Computed values

compound  space group  case  functional  remark  result  expt.
Y2GaN3  P-3m1  -  DFT (PBE)  -  directionally averaged hole effective mass (harmonic mean) 0.530 m_e  -
ordered AlSb0.25As0.75  P3m1  -  DFT (PBEsol)  -  directionally averaged hole effective mass (harmonic mean) 0.261 m_e; G_VRH 34.61 GPa; VRH Young's modulus 88.39 GPa; elastic stiffness constant C11 116.8 GPa; elastic stiffness constant C12 45.07 GPa; elastic stiffness constant C13 33.60 GPa  -
Li3PSe2S2  P-42m  (2,2) superlattice  mBJ  -  directionally averaged hole effective mass (harmonic mean) 2.069 m_e  -
Al3Ga3P4As2  Cm  (1,1) superlattice  PBEsol+D3  -  directionally averaged hole effective mass (harmonic mean) 0.238 m_e  -
MgSn2I3Br3  P-31m  2 + 2 superlattice  PBEsol+D3(BJ)  -  directionally averaged hole effective mass (harmonic mean) 0.547 m_e  -
2H-WSe2  -  -  revPBE  -  directionally averaged hole effective mass (harmonic mean) 0.802 m_e  WSe2 (1H monolayer, P63/mmc): hole mass 0.42 m_e (monolayer, doped, scanning SET compressibility)
ordered Zn0.5Cd0.5Te  P3m1  (1,1) superlattice  GLLB-SC  -  directionally averaged hole effective mass (harmonic mean) 0.220 m_e  -
ZrSnS2Se2  C2  (1,1) superlattice  mBJ  doubtful  directionally averaged hole effective mass (harmonic mean) 2.506 m_e  -
ordered Cd0.5Mg0.5O  P-4m2  -  DFT (PBEsol)  -  directionally averaged hole effective mass (harmonic mean) 0.602 m_e; G_VRH 28.71 GPa; VRH Young's modulus 79.33 GPa; elastic stiffness constant C11 165.6 GPa; elastic stiffness constant C12 63.84 GPa; elastic stiffness constant C13 103.0 GPa  -
ordered InI0.5Br0.5  C2/m  (2,2) superlattice  DFT (PBEsol)  -  directionally averaged hole effective mass (harmonic mean) 0.234 m_e; G_VRH 9.89 GPa; VRH Young's modulus 25.65 GPa; Poisson's ratio (Hill) 0.298; polycrystalline longitudinal elastic wave velocity vl 2.482 km/s; polycrystalline transverse sound velocity 1.332 km/s  -
ScGaIn2O6  P-3m1  (2,2) superlattice  DFT (PBEsol)  doubtful  directionally averaged hole effective mass (harmonic mean) 2.086 m_e  -
LiCuClBr  Pm  (1,1) superlattice  DFT (LDA)  doubtful  directionally averaged hole effective mass (harmonic mean) 1.058 m_e  -
ZnCdC2O6  R32  (2,2) superlattice  PW91  -  directionally averaged hole effective mass (harmonic mean) 2.134 m_e  -
NaAgTe  P4/nmm  -  DFT (PBEsol)  -  directionally averaged hole effective mass (harmonic mean) 0.155 m_e; G_VRH 12.97 GPa; VRH Young's modulus 34.40 GPa; elastic stiffness constant C11 64.26 GPa; elastic stiffness constant C12 10.61 GPa; elastic stiffness constant C13 24.22 GPa  -
NbO2F  P4/mmm  -  DFT (PBE)  doubtful  directionally averaged hole effective mass (harmonic mean) 1.711 m_e  -
Mg3SSe2  I-4m2  -  DFT (PBEsol)  doubtful  directionally averaged hole effective mass (harmonic mean) 0.588 m_e  -
CsKAl2F8  P-4m2  2 + 2 superlattice  DFT (PBEsol)  -  directionally averaged hole effective mass (harmonic mean) 5.132 m_e  -
HfZrO4  P-4m2  -  GLLB-SC  doubtful  directionally averaged hole effective mass (harmonic mean) 1.612 m_e  -
HfSn3S8  Cm  -  PBE+D3(BJ)  doubtful: the gap is so narrow that the bands may be inverted  directionally averaged hole effective mass (harmonic mean) 0.761 m_e  -
WMoSe2S2  P-6m2  (2,2) superlattice  GFN1-xTB (tight binding)  -  directionally averaged hole effective mass (harmonic mean) 1.049 m_e; G_VRH 29.81 GPa; VRH Young's modulus 75.51 GPa; elastic stiffness constant C11 166.7 GPa; elastic stiffness constant C12 31.89 GPa; elastic stiffness constant C13 12.01 GPa  -
Rb2NaAuO  P4/mmm  -  DFT (PBEsol)  doubtful  directionally averaged hole effective mass (harmonic mean) 1.304 m_e  -
Sc2AlN3  Immm  -  DFT (PBE)  -  directionally averaged hole effective mass (harmonic mean) 0.391 m_e  -
Cs2CdPbBr6  P4/mmm  (1,1) superlattice  PBEsol+D3  -  directionally averaged hole effective mass (harmonic mean) 0.170 m_e; G_VRH 13.67 GPa; VRH Young's modulus 36.19 GPa; Poisson's ratio (Hill) 0.324; polycrystalline longitudinal elastic wave velocity vl 3.245 km/s; polycrystalline transverse sound velocity 1.657 km/s  -
SnGe3S2TeSe  Pm  (2,2) superlattice  rev-vdW-DF2  -  directionally averaged hole effective mass (harmonic mean) 0.713 m_e  -